DFT results

t-Te, -0.75% biaxial strain in the (10-10) plane
functional: DFT-PBE
remark: doubtful: the gap is so narrow that the bands may be inverted
hole mass (harmonic mean over directions): 0.152 m_e
experiment: unstrained Te (P3121): hole mass = 0.19 m_e (density-of-states)

Lu4 P1 Sb3 (space group Pm-3m)
functional: revTPSS
remark: doubtful
shear modulus (Hill average): 48.13 GPa
Young's modulus (Hill average): 118.2 GPa
elastic constant C11: 185.8 GPa
elastic constant C12: 15.87 GPa
elastic constant C44: 32.27 GPa
Poisson's ratio (Hill average): 0.228

S2 V1, two-dimensional crystal, -0.75% uniaxial strain along a shortest lattice vector
functional: DFT-PBEsol
mean distance to the nearest neighbour: 2.335 Å
height between the outermost atoms: 2.978 Å
shortest distance from V to its first shell of neighbours: 2.335 Å
longest distance from V to its first shell of neighbours: 2.341 Å
transverse strain in the plane: 0.199 %

Ge1 Pt2 Si1 (space group P2_1/m), +1% biaxial strain in the (001) plane
functional: AM05
volume: 15.7 Å³/atom

Co9 Nb1 Ta2 (space group P4/mmm)
functional: DFT-PBEsol
density of states within about 0.4 eV of the Fermi level: 1.047 states/eV per atom

Co2 Ni1 Ti1 (space group P4/mmm)
functional: DFT-PBEsol
formation energy: -0.36 eV/atom

WMoS3Te (space group P3m1)
functional: DFT (LDA)
calculated band gap: 0.43 eV

O8 Si1 Zr3 (space group Amm2), on the lattice of Zr3TiO8
functional: DFT (r2SCAN)
hole mass (harmonic mean over directions): 2.901 m_e

S (space group P3221), -0.75% biaxial strain in the (0001) plane
functional: PBEsol+D3
hole mass (harmonic mean over directions): 1.326 m_e
energy relative to the unstrained cell: 0.292 meV/atom
mean in-plane stress, positive in tension: -0.275 GPa

spinel Co3S4, +1.5% biaxial strain in the (001) plane
functional: DFT-PBEsol
lowest optical phonon at the zone centre (negative if imaginary): 99.75 cm⁻¹

O9 Pb3 Ti2 Zr1 (space group Cmm2), +6.75% shear strain between [010] and [100]
functional: DFT-PBE
energy relative to the unstrained cell: 10.82 meV/atom
shear stress: 3.583 GPa

S1 Se2 Te1 Zn4 (space group I-4), +1.5% uniaxial strain along [100]
functional: HSE06@PBE
calculated band gap: 2.03 eV

Bi2 O5 (space group Cmmm)
functional: DFT (r2SCAN)
density of states at the Fermi level: 0.357 states/eV per atom

kesterite Cu2ZnSnSe4, -1.5% uniaxial strain along [001]
functional: PET-OMAD-S (machine-learned potential)
volume: 22.6 Å³/atom
experiment: unstrained Cu2ZnSnSe4 (I-42m): volume = 22.93 Å³/atom (diffraction)

TiO2 (anatase), +1% uniaxial strain along [110]
functional: DFT-PBE
volume: 11.7 Å³/atom
experiment: unstrained TiO2 (I41/amd): volume = 12.01 Å³/atom (diffraction)

InGa3O6 (space group R3), +3% biaxial strain in the (0001) plane, other dimensions held
functional: WC
electron effective mass: 0.18 m_e